First-principles data

The (100) surface of matlockite (PbFCl) (P4/nmm) (4.1 Å film) was studied in RPBE, where its CBM depth below vacuum equals 3.4 eV.
Within GGA-PBE, the (101) face of tetragonal CuO (No. 131) (5.1 Å film) is found to have a N(E) within ~0.2 eV of EF of 0.674 states/eV per atom.
Within PBE+D3(BJ), rhombohedral ordered Cd0.2Zn0.8S0.6Te0.4 (No. 160) is found to have a mean atomic volume of 24 A^3/atom.
BP (P63/mmc) was studied in rev-vdW-DF2, where its mean atomic volume equals 16 A^3/atom. In the lab, BP (F-43m) shows a volume of 11.68 Å³/atom (diffraction).
Within GGA-PBE, a neutral selenium interstitial in orthorhombic ordered SnS1.5Se0.5 (No. 46) (24-atom cell) is found to have a calculated energy gap between occupied and unoccupied states of 0.152 eV.
Within GGA-PBE, a substitutional boron impurity at the carbon site (next to 3 Hf and 3 Zr) in monoclinic HfZr4C2N3 (No. 8) (1 in 6) is found to have a N(E) within ~0.4 eV of EF of 0.264 states/eV per atom.
Within PET-OMat-S (machine-learned potential), the (11-20) face of rhombohedral ordered Mg0.5Zn0.5Se (No. 160) (8.1 Å film) is found to have a surface energy γ of 0.4 J m-2.
Within PBE+D3(BJ), a substitutional cadmium impurity at the gallium site in tetragonal ordered In0.5Ga0.25Al0.25N (No. 82) (1 in 4) (remark: doubtful) is found to have a net magnetic moment of the simulation cell (spin only) of 0.334 μB and a maximum local spin moment of 0.092 μB.
Within GGA-PBEsol, a neutral C interstitial in AlVC2 (P63mc) (32-atom cell) is found to have a maximum local spin moment of 0.022 μB.
The (100) face of tetragonal TiCoNiSi2 (No. 119) (7.1 Å film) was studied in GGA-PBEsol, where its vacuum work function equals 4.5 eV.
A substitutional sulfur impurity at the phosphorus site in rhombohedral ordered InP0.5Sb0.5 (No. 160) (25% S) was studied in GGA-PBEsol, where its N(E) within ~0.4 eV of EF equals 0.158 states/eV per atom.
Within GGA-PBE, a substitutional bismuth impurity at the selenium site (site 6 of 6) in trigonal HfZrSnSe6 (No. 156) (1 in 24) (remark: doubtful: the moment doesn't fit the electron count, so bands are partly filled on this k-mesh) is found to have a net magnetic moment of the simulation cell (spin only) of 0.657 μB and a maximum local spin moment of 0.327 μB.